We ran PBEsol on ZrHf2Er (Pmm2) and found that its density of states within about 0.2 eV of the Fermi level is 1.819 states/eV per atom, its mean Fermi velocity is 1.312 10⁵ m/s, its spin polarisation near the Fermi level is -42.40 % and its largest spin moment on one atom is 2.575 μB.

We ran PBE on AuCoB2 (Amm2) and found that its density of states within about 0.2 eV of the Fermi level is 0.471 states/eV per atom and its mean Fermi velocity is 2.881 10⁵ m/s.

When VTaN2 (Imm2) is calculated with PBE (remark: doubtful), the density of states within about 0.2 eV of the Fermi level is 0.092 states/eV per atom.

We ran PBE on PdCo (R-3m) ((10-10) biaxial strain, ε = +1.5%) and found that its density of states within about 0.2 eV of the Fermi level is 1.206 states/eV per atom, its mean Fermi velocity is 3.324 10⁵ m/s, its spin polarisation near the Fermi level is -75.64 %, its largest spin moment on one atom is 1.947 μB, its energy relative to the unstrained cell is 5.642 meV/atom and its mean in-plane stress, positive in tension is 4.330 GPa. Measurements on unstrained PdCo (alloy, Fm-3m) find an ordered moment of 2 μB (for Co, neutron diffuse scattering).

We ran PBE on Pt6GeSi2 (P-62m) (ε_[11-20] = -2%, uniaxial) and found that its density of states within about 0.2 eV of the Fermi level is 0.213 states/eV per atom.

We ran LDA on VMoCo2As4 (P-6m2) (using the Co2MoVP4 cell parameters) and found that its density of states within about 0.2 eV of the Fermi level is 0.404 states/eV per atom.

When FeB4 (Pnnm) (at 7.5 GPa) is calculated with PBEsol, the density of states within about 0.2 eV of the Fermi level is 0.322 states/eV per atom.

When InCo6AlN2 (P4/mmm) is calculated with PBEsol, the density of states within about 0.2 eV of the Fermi level is 0.757 states/eV per atom, the spin polarisation near the Fermi level is -18.99 % and the largest spin moment on one atom is 0.770 μB.

We ran PBE on Ti3CN2 (P-3m1) (+1.5% biaxial (11-20) strain at constant perpendicular cell length) (remark: doubtful: the k-mesh, or the interpolation on it, may be too coarse) and found that its density of states within about 0.2 eV of the Fermi level is 0.406 states/eV per atom.

We ran PBE on PbTaCSn (P3m1) and found that its density of states within about 0.2 eV of the Fermi level is 0.626 states/eV per atom.

When alpha-molybdenum diboride is calculated with BLYP, the density of states within about 0.2 eV of the Fermi level is 0.549 states/eV per atom and the mean Fermi velocity is 5.863 10⁵ m/s.

We ran PBE on NiAs-type molybdenum mononitride (P63/mmc) (ε_[1-100] = +1.5%, uniaxial) and found that its density of states within about 0.2 eV of the Fermi level is 0.480 states/eV per atom, its mean Fermi velocity is 6.745 10⁵ m/s, its energy relative to the unstrained cell is 3.020 meV/atom and its uniaxial stress, positive in tension is 6.711 GPa.

When PdIrTi2Si4 (Pm) ((001) biaxial strain, ε = +1.5%) is calculated with PBE, the density of states within about 0.2 eV of the Fermi level is 0.561 states/eV per atom, the energy relative to the unstrained cell is 2.422 meV/atom and the mean in-plane stress, positive in tension is 1.829 GPa.

When CoCu2 (I4/mmm) (+1.2% shear strain between [001] and [100]) is calculated with PBEsol, the density of states within about 0.2 eV of the Fermi level is 0.824 states/eV per atom, the mean Fermi velocity is 3.539 10⁵ m/s, the spin polarisation near the Fermi level is -61.66 %, the largest spin moment on one atom is 1.575 μB, the energy relative to the unstrained cell is 0.532 meV/atom and the shear stress is 1.275 GPa.

When Sb2Ga3As5 (Cm) is calculated with LDA (remark: doubtful: the cells may differ in a second way, such as a distortion that only some of them made, so their differences needn't come from the stated change), the density of states within about 0.2 eV of the Fermi level is 0.242 states/eV per atom.

We ran AM05 on Sc2RuBiO6 (R3) and found that its density of states within about 0.2 eV of the Fermi level is 0.459 states/eV per atom, its spin polarisation near the Fermi level is -94.28 % and its largest spin moment on one atom is 0.765 μB.

We ran rSCAN on omega-phase columbium and found that its density of states within about 0.2 eV of the Fermi level is 0.884 states/eV per atom and its mean Fermi velocity is 4.953 10⁵ m/s.

When Ta (elemental tantalum) (Im-3m) is calculated with PBE, the density of states within about 0.2 eV of the Fermi level is 1.305 states/eV per atom, the mean Fermi velocity is 6.114 10⁵ m/s, the Drude plasma energy (mean over directions) is 9.053 eV and the resistivity times mean free path, ρλ (mean over directions) is 4.142 10⁻¹⁶ Ω m². Experiment gives Ta (Im-3m) a plasma energy of 6.2 eV.

When MoWTaP3 (Cm) (-3% biaxial (100) strain at constant perpendicular cell length) is calculated with LDA, the density of states within about 0.2 eV of the Fermi level is 0.458 states/eV per atom.

When Fe3AlB (Pm-3m) is calculated with PBE, the density of states within about 0.2 eV of the Fermi level is 0.712 states/eV per atom, the spin polarisation near the Fermi level is -72.06 % and the largest spin moment on one atom is 1.471 μB.

We ran RPBE on Cu2VTi (Pmm2) and found that its density of states within about 0.2 eV of the Fermi level is 0.847 states/eV per atom and its mean Fermi velocity is 3.084 10⁵ m/s.

When AlMn2Nb (Fm-3m) ((001) biaxial strain, ε = +0.5%) is calculated with PBEsol, the density of states within about 0.2 eV of the Fermi level is 0.774 states/eV per atom, the mean Fermi velocity is 2.260 10⁵ m/s, the spin polarisation near the Fermi level is -96.45 % and the largest spin moment on one atom is 1.143 μB.

When CaZn2PBi (Pmmm) is calculated with LDA, the density of states within about 0.2 eV of the Fermi level is 0.205 states/eV per atom.

We ran AM05 on Li2AuBi (F-43m) and found that its density of states within about 0.2 eV of the Fermi level is 0.121 states/eV per atom.

When Ni2Al (P-3m1) (+2% biaxial strain in the (11-20) plane) is calculated with LDA, the density of states within about 0.2 eV of the Fermi level is 0.520 states/eV per atom, the energy relative to the unstrained cell is 9.557 meV/atom and the mean in-plane stress, positive in tension is 6.796 GPa.

When FeSrCO2 (P4/mmm) is calculated with PBEsol, the density of states within about 0.2 eV of the Fermi level is 0.360 states/eV per atom, the spin polarisation near the Fermi level is -1.72 % and the largest spin moment on one atom is 2.013 μB.

When hcp osmium is calculated with PBE, the density of states within about 0.2 eV of the Fermi level is 0.586 states/eV per atom and the mean Fermi velocity is 8.001 10⁵ m/s.

When beta1-NiZn (P4/mmm) is calculated with PBE, the density of states within about 0.2 eV of the Fermi level is 0.313 states/eV per atom.

When hcp elemental ruthenium (P63/mmc) is calculated with PBE, the density of states within about 0.2 eV of the Fermi level is 0.781 states/eV per atom and the mean Fermi velocity is 6.697 10⁵ m/s.

We ran PBEsol on Pt2GeSi (Pmc21) (on the lattice of Ni2GeSi) and found that its density of states within about 0.2 eV of the Fermi level is 0.188 states/eV per atom.

When TiSe2 (titanium(IV) selenide) (P63/mmc) (at p = 2 GPa) is calculated with optB88-vdW (remark: doubtful), the density of states within about 0.2 eV of the Fermi level is 0.281 states/eV per atom.

When rock-salt TiC (Fm-3m) is calculated with AM05, the density of states within about 0.2 eV of the Fermi level is 0.152 states/eV per atom, the mean Fermi velocity is 5.568 10⁵ m/s, the shear modulus (Hill average) is 190.2 GPa, the Young's modulus (Hill average) is 462.3 GPa, the elastic constant C11 is 564.4 GPa and the elastic constant C12 is 123.3 GPa. Experiment gives TiC (Fm-3m) a shear modulus of 182 GPa (cubic, polycrystal, 293 K), a Young's modulus of 451 GPa (fcc), a C11 of 524.5 GPa (single crystal, 298 K) and a C12 of 113 GPa.